r2SCAN+D4 predicts that BiCl3 [P-1, triclinic] has a calculated band-gap energy of 3.49 eV.
r²SCAN gives Mn2Be12C7 [R-3, rhombohedral] an atomic volume of 7.6 Å^3/atom.
r²SCAN gives CaSc2Ni7Be2 [R-3m, rhombohedral] a calculated band-gap energy of 0.00 eV.
r2SCAN+U gives Ni6MnO7 [C2/m] an atomic volume of 9.4 Å^3/atom.
r²SCAN gives FePd2Au [P4/mmm, tetragonal] a calculated band-gap energy of 0.00 eV.
r2SCAN+rVV10 gives monoclinic Li3InCl6 an atomic volume of 20.5 Å^3/atom.
r2SCAN+U fit to orders, Monte Carlo predicts that CrF2 [P21/c, monoclinic] has a Curie temperature from energy mapping of 32 K.
r²SCAN predicts that EuRhCu4 [P-6m2, hexagonal] has a density of 9.14 g cm⁻³, a formation energy with respect to competing phases of 39 meV/atom, an atomisation energy per atom of 4.05 eV/atom and a Fermi-level density of states of 0.87 per eV per atom.
r²SCAN gives Ce2FeAl6 [Fm-3m, cubic] a density of 4.77 g cm⁻³, a formation energy with respect to competing phases of 37 meV/atom, an atomisation energy per atom of 4.20 eV/atom and a Fermi-level density of states of 0.72 per eV per atom.
HSE predicts that Lu4Bi2O9 [C2/m, monoclinic] has a calculated direct gap Eg^dir of 4.18 eV.
r2SCAN+rVV10 predicts that CsNa5As2 [Immm] has a calculated band-gap energy of 0.28 eV.
Measurements on YTiO3 (Pnma) find a volume of 11.47 Å³/atom (127 K, diffraction). r2SCAN+rVV10 gives perovskite YTiO3 an atomic volume of 11.4 Å^3/atom.
r2SCAN+U gives Li2VO2F [C2/m, monoclinic] a net magnetic moment μ of 0.00 μB/atom.
r²SCAN gives Na2Zn6O7 [P-6, hexagonal] an atomic volume of 12.9 Å^3/atom.
In experiments on LiBr (Fm-3m), the formation enthalpy is -350 kJ/mol (cubic). r2SCAN+rVV10 gives rock-salt LiBr an E_form of -1.74 eV/atom.
r2SCAN+U+rVV10 gives Co2CrCl6 [C2/m, monoclinic] an atomic volume of 21.4 Å^3/atom.